DFT results

With r2SCAN0, we obtain for α-ferric oxide (R-3c) a computed least direct gap of 4.91 eV. As measured, it has a smallest direct gap of 2.58 eV (corundum, photoelectrochemical spectral response).
With PBE0, we obtain for tungsten oxytetrachloride (I4) a computed least direct gap of 3.87 eV.
With CAM-B3LYP, we obtain for monoclinic NiP2 (C2/c) (on the r2SCAN structure) a computed least direct gap of 4.26 eV. In the lab, it shows a band gap of 0.5 eV (monoclinic, polycrystal, thermal gap, extrapolated to 0 K, resistivity versus temperature).
Calculations on CsInCl<sub>3</sub> (I4/m) (geometry: r2SCAN-rVV10) with G0W0@HSE06 yield a computed least direct gap of 3.91 eV. When CsInCl3 (I4/m) is measured, the optical gap is 3.0 eV (charge-ordered distorted double perovskite, 300 K, optical absorbance).
With PBE0, we obtain for cubic nickel oxide a computed least direct gap of 5.77 eV. In the lab, NiO (R-3m) shows a band gap of 4.0 eV (powder, O K-edge x-ray emission and absorption).
Calculations on wurtzite magnesium telluride with optB86b-vdW yield a computed least direct gap of 2.42 eV. In experiments on it, the band gap is 3.49 eV (β, wurtzite, direct).
Calculations on BaAl<sub>4</sub>Se<sub>7</sub> (Pc) (geometry: r2SCAN-rVV10) with PBE0 yield a computed least direct gap of 4.02 eV.
With evGW0, we obtain for CsBiGeS<sub>4</sub> (P2<sub>1</sub>/c) (geometry: r2SCAN-rVV10) a computed least direct gap of 3.34 eV.
With CAM-B3LYP, we obtain for lanthanum phosphate (P2<sub>1</sub>/c) (based on the r2SCAN crystal structure) a computed least direct gap of 11.00 eV. Measurements on LaPO4 (P21/c) find a band gap of 8.7 eV.
Calculations on rock-salt sodium bromide (geometry: r2SCAN-rVV10) with HSE06 with spin-orbit coupling yield a computed least direct gap of 5.31 eV. In the lab, it shows a band gap of 7.1 eV.
With BEEF-vdW, we obtain for manganese sulfate (Cmcm) a computed least direct gap of 2.84 eV.
With LAK, we obtain for zinc-blende InP (F-43m) (on the r2SCAN+rVV10 structure) a computed least direct gap of 1.60 eV. In the lab, it shows a band gap of 1.34 eV (298 K).